formula; space group; system; method; volume [Å^3/atom]; observed
AlN; Fm-3m; (111)-plane biaxial strain: -1%; vdW-DF-C09; 8.3; unstrained AlN (P63mc): volume 10.43 Å³/atom (diffraction)